At the r²SCAN level, K2ZnCl4 (potassium zinc chloride) (I4/mmm) (constrained to the Rb2ZnCl4 lattice) (remark: without LO-TO splitting) shows a top zone-centre optical mode of 218 cm⁻¹.
According to vdW-DF2, Mg3Cd3Se5Te (P3m1) has an E_form of -1.0 eV per atom.
According to r²SCAN, Cu2O (Pn-3m) (at 8 GPa) (remark: without LO-TO splitting) has a top zone-centre optical mode of 707 cm⁻¹. In the lab, Cu2O (cuprite, Pn-3m) at ambient pressure shows a highest zone-centre phonon of 605 cm⁻¹ (single crystal, infrared reflectance with Kramers-Kronig transformation).
At the PET-OMat-S (machine-learned potential) level, BaLaS2F (P4/nmm) (+1% biaxial strain parallel to (100), zero out-of-plane strain) shows a strain-induced change in total energy of 1.894 meV/atom and a direction-averaged in-plane stress σ_ip (positive for tension) of 1.121 GPa.
At the r²SCAN level, K3Mg2BiO6 (potassium magnesium bismuth oxide) (C2/m) shows a ρ_calc of 4.783 g cm⁻³, an average nearest-neighbour interatomic distance of 2.275 Å, a length of lattice vector a of 5.563 Å, a lattice constant b of 9.647 Å, a c lattice constant of 6.366 Å and a ∠(a, c) of the conventional cell of 106.8 degrees.
According to r²SCAN+D3(BJ), LaAgAs (lanthanum silver arsenide) (P63/mmc) has a calculated band gap of 0.0 eV.
According to HSE12s+SOC, Co2GaGe2 (cobalt gallium germanide) (P-3m1) has an electronic DOS in a window of about ±0.2 eV centered on the Fermi energy of 0.225 states/eV per atom.
At the vdW-DF2 level, Ba2SrLa3N3O3 (Cm) shows a mean atomic volume of 21 A^3/atom.
According to HSE, ZrCoNiSi2 (zirconium cobalt nickel silicide) (I-4m2) (-2% uniaxial deformation along [001]) has a calculated band gap of 0.0 eV.
At the HISS+SOC level, Al5N2PAs2 (Cm) (remark: doubtful) shows a m_e* of 0.31 m_0.
According to HSE06@PBE, Mg2GeO4 (Fd-3m) (at 6 gigapascals) has a calculated smallest direct gap of 5.402 eV. In experiments on Mg2GeO4 (spinel, Fd-3m), the optical gap is 5.1 eV (film, spectroscopic ellipsometry).
At the HSEsol level, HfTa2TiN2 (Pm) shows a mean atomic volume of 13 A^3/atom.
At the GGA-PBEsol level, intermetallic MgLa2Zn (Fm-3m) shows a lowest Γ-point phonon frequency excluding acoustic modes (imaginary reported as negative) of 92.90 cm⁻¹, an electron-phonon interaction constant lambda of 0.639 and an electronic mean free path ℓ at 300 K of 2.883 nm.
According to rMS-RPBEl, Ga2Al2N3As (P3m1) (+3% (0001) biaxial strain) has an electronic DOS in a window of about ±0.2 eV centered on the Fermi energy of 0.083 states/eV per atom, a strain-induced change in total energy of 16.64 meV/atom and a direction-averaged in-plane stress σ_ip (positive for tension) of 5.885 GPa.
At the GGA-PBEsol level, AgAu2SF2 (Immm) shows an electronic DOS in a window of about ±0.4 eV centered on the Fermi energy of 0.173 states/eV per atom and a maximum zone-centre vibrational frequency of the computational cell of 338.8 cm⁻¹.
At the GGA-PBEsol level, intermetallic NbCoPd (Imm2) shows a mean atomic volume of 14 A^3/atom.
At the MS2 level, intermetallic FeCoAl2 (Fm-3m) (at 15 gigapascals) shows a mean atomic volume of 11 A^3/atom.
According to GGA-PBEsol, intermetallic Mn3Co (Pm-3m) (remark: doubtful) has a length of lattice vector a of 3.440 Å, a ρ_calc of 9.125 g cm⁻³, an average nearest-neighbour interatomic distance of 2.433 Å and a mean interatomic distance between cobalt and its 12 nearest neighbouring atoms of 2.433 Å.
According to r²SCAN+rVV10, YLuH4S4Cl2 (Pm) has a m_e* of 0.71 m_0.
At the GGA-PBEsol level, hexagonal FeGe (P6/mmm) (+3% biaxial strain in the (10-10) plane, other dimensions held) shows a net magnetic moment μ of 0.7 μ_B/atom. Experiment gives unstrained FeGe (cubic B20, P213) a saturation moment per atom of 0.5 μB.
According to HSE, SrSnO3 (strontium tin oxide) (Cmcm) has a mean atomic volume of 13 A^3/atom. As measured, SrSnO3 (Pnma) has a volume of 13.07 Å³/atom (diffraction).
According to r²SCAN, intermetallic Hf3NbNi2 (Fmm2) (remark: doubtful: two programs disagree under PBEsol) has a c lattice constant of 8.704 Å.
According to r²SCAN, LiAg2SbS4 (I-4) (+1% axial strain along [110] at fixed cross-section) has a calculated smallest direct gap of 1.150 eV.
According to GGA-PBEsol, BAl2N3 (Cc) (+1% (100) biaxial strain) has a strain-induced change in total energy of 3.096 meV/atom and a direction-averaged in-plane stress σ_ip (positive for tension) of 5.540 GPa.